DFT results

| crystal | space group | method | result | experimental value |
|---|---|---|---|---|
| Fr5NaBr6 | C2/m | r²SCAN+rVV10 | field gradient Vzz (Na) 0.25 ×10²¹ V/m²; field gradient's asymmetry (Na) 0.07; quadrupole coupling size (Na) 0.636 MHz; highest NQR line (Na) 0.318 MHz | - |
| HoCu4Ag | F-43m | DFT (r2SCAN) | formation energy -0.25 eV per atom | - |
| Tl2Co(SeO4)2·6H2O | P21/c | r²SCAN+U | electron density of states mass 1.3 m_e; effective density of conduction states at 300 K 3.8e+19 per cm³; distance to the next conduction band of its spin 0.01 eV; distance to the conduction bottom of the other spin 0.06 eV; hole density of states mass 12 m_e; effective density of valence states at 300 K 1e+21 per cm³ | - |
| ScAuGe | P63mc | DFT (r2SCAN) | volume 18.6 Å³ per atom | volume 18.34 Å³/atom (diffraction) |